LDA run on BaAuO₂Br in Ama2, compare: mixture finished: LDA equilibrium volume = 20.69 A^3/atom, E_form calculated within the LDA = -1.397 eV/atom
LDA run on Li₄SbS₂Br₃ in P2₁/m, compare: mixture finished: LDA equilibrium volume = 19.19 A^3/atom, E_form calculated within the LDA = -1.235 eV/atom
LDA run on tsumoite (BiTe), compare: elements finished: LDA equilibrium volume = 32.76 A^3/atom, E_form calculated within the LDA = -0.181 eV/atom; vs measured: volume = 33.89 Å³/atom (diffraction), formation enthalpy = -34 kJ/mol (298 K, EMF of concentration cells)
LDA run on K₂PtP₂ in Cmcm, compare: mixture finished: LDA equilibrium volume = 24.35 A^3/atom, E_form calculated within the LDA = -0.560 eV/atom
LDA run on KBe₄SbO₇ in P6₃mc, compare: mixture finished: LDA equilibrium volume = 8.69 A^3/atom, E_form calculated within the LDA = -2.663 eV/atom
LDA run on K8Li8Cd3S11 in I-4m2, compare: mixture finished: LDA equilibrium volume = 20.62 A^3/atom, E_form calculated within the LDA = -1.188 eV/atom
LDA run on KLi(ClO4)2 in P-3, compare: mixture finished: LDA equilibrium volume = 12.34 A^3/atom, E_form calculated within the LDA = -0.973 eV/atom
LDA run on β-MgPd₃, compare: elements finished: LDA equilibrium volume = 14.42 A^3/atom, E_form calculated within the LDA = -0.479 eV/atom
LDA run on Li₂BaCl₄ in I4̄2m, compare: mixture finished: LDA equilibrium volume = 22.62 A^3/atom, E_form calculated within the LDA = -2.211 eV/atom
LDA run on Tl₂SiTeO₆ in P3̄1c, compare: mixture finished: LDA equilibrium volume = 15.24 A^3/atom, E_form calculated within the LDA = -1.708 eV/atom
LDA run on CsTcH₈ in Cc, compare: mixture finished: LDA equilibrium volume = 10.07 A^3/atom, E_form calculated within the LDA = -0.275 eV/atom
LDA run on Ta₃C₂N in P6₃/mmc, compare: mixture finished: LDA equilibrium volume = 10.64 A^3/atom, E_form calculated within the LDA = -0.968 eV/atom
LDA run on RbLiMgI₄ in I4̄, compare: mixture finished: LDA equilibrium volume = 37.62 A^3/atom, E_form calculated within the LDA = -1.205 eV/atom
LDA run on Sr₃Sc₂Si₃O₁₂ in Ia3̄d, compare: mixture finished: LDA equilibrium volume = 11.85 A^3/atom, E_form calculated within the LDA = -3.517 eV/atom
LDA run on Ra(N₃)₂ in C2/c, compare: mixture finished: LDA equilibrium volume = 16.54 A^3/atom, E_form calculated within the LDA = -0.386 eV/atom
LDA run on V4C2N in C2, compare: mixture finished: LDA equilibrium volume = 9.41 A^3/atom, E_form calculated within the LDA = -0.891 eV/atom
LDA run on K₂Si₄S₉ in P1, compare: mixture finished: LDA equilibrium volume = 21.54 A^3/atom, E_form calculated within the LDA = -0.851 eV/atom
LDA run on LiPt in P6̄m2, compare: elements finished: LDA equilibrium volume = 13.05 A^3/atom, E_form calculated within the LDA = -0.619 eV/atom; vs measured: volume = 13.62 Å³/atom (diffraction)
LDA run on TaO₂ in P2₁/c, compare: mixture finished: LDA equilibrium volume = 11.25 A^3/atom, E_form calculated within the LDA = -2.968 eV/atom; vs measured: TaO2 (I41/a): volume = 11.31 Å³/atom (diffraction)
LDA run on Be₂₈Al₃C₁₄N₃ in Imm2, compare: mixture finished: LDA equilibrium volume = 6.99 A^3/atom, E_form calculated within the LDA = -0.443 eV/atom
LDA run on cuprite (Cu₂O), compare: mixture finished: LDA equilibrium volume = 12.06 A^3/atom, E_form calculated within the LDA = -0.504 eV/atom; vs measured: volume = 12.97 Å³/atom (diffraction), formation enthalpy = -168.6 kJ/mol (cubic)
LDA run on Hf₉Se in P6̄m2, compare: mixture finished: LDA equilibrium volume = 20.54 A^3/atom, E_form calculated within the LDA = -0.221 eV/atom
LDA run on Ba2CrPaO6 in P4/mbm, compare: structure finished: LDA equilibrium volume = 13.85 A^3/atom, E_form calculated within the LDA = -3.234 eV/atom, LDA max. site moment = 2.20 Bohr magnetons
LDA run on ZrNH in F4̄3m, compare: mixture finished: LDA equilibrium volume = 10.07 A^3/atom, E_form calculated within the LDA = -1.379 eV/atom